| formula | symmetry | system | method | remark | result | experiment |
|---|---|---|---|---|---|---|
| Cu2 Se3 Si1 | Cc | biaxially strained by +2.25% in the (010) plane, cell otherwise fixed | TASK | - | calculated minimum direct band gap 0.925 eV | - |
| Cu4 Ir1 Ni3 | Cmm2 | - | hybrid DFT (HSE06) | - | magnetic moment 0.40 μ_B/atom | - |
| C1 O2 | Pbcn | at a pressure of 6 GPa | r2SCAN+D4 | - | volume 10.8 Å3/atom | C1 O2 (Pa-3) at ambient pressure: volume 14.82 Å³/atom (150 K, diffraction) |
| Hf2Zr2C3O | R-3m | at 10 GPa | DFT (r2SCAN) | - | volume 12.1 Å3/atom | - |
| Hf1 Pt1 S3 Te1 | P3m1 | +3% [0001] uniaxial strain | r2SCAN+rVV10 | - | calculated minimum direct band gap 1.222 eV | - |
| Fe2InN | P63/mmc | - | hybrid DFT (HSE06) | doubtful: it includes the strain energy of another functional's geometry | heat of formation 0.42 eV per atom | - |
| Cl6 Cr1 Cu2 | R3 | - | rev-vdW-DF2 | doubtful | heat of formation -0.86 eV per atom | - |
| Cs1 F6 Ta1 | R$\bar{3}$ | - | DFT-PBEsol | - | second-order elastic constant C$_{11}$ 1.73 GPa; second-order elastic constant C$_{12}$ -1.86 GPa; second-order elastic constant C$_{13}$ 0.58 GPa; second-order elastic constant C$_{33}$ 4.51 GPa; second-order elastic constant C$_{44}$ 2.38 GPa | - |
| Ca2 Co1 Ru1 Sn4 | Amm2 | ε$_{biax}$ = +1% in the (001) plane | DFT (r2SCAN) | - | a-axis length 7.498 angstrom; b 4.312 angstrom; unit-cell edge length c 10.88 angstrom; mass density 6.754 g/cm³; mean nearest-neighbor separation 2.761 angstrom; d$_{min}$(Ru–first shell) 2.737 angstrom | - |
| Cd1 Hf1 Rh4 Zn2 | P4/mmm | - | DFT-PBEsol | - | heat of formation -0.56 eV per atom | - |
| CoCu5 | P2/m | - | optB86b-vdW | doubtful: it includes the strain energy of another functional's geometry | heat of formation 0.08 eV per atom | - |
| MnV4Co2Pd | I4/mmm | - | DFT-PBEsol | - | heat of formation -0.02 eV per atom | - |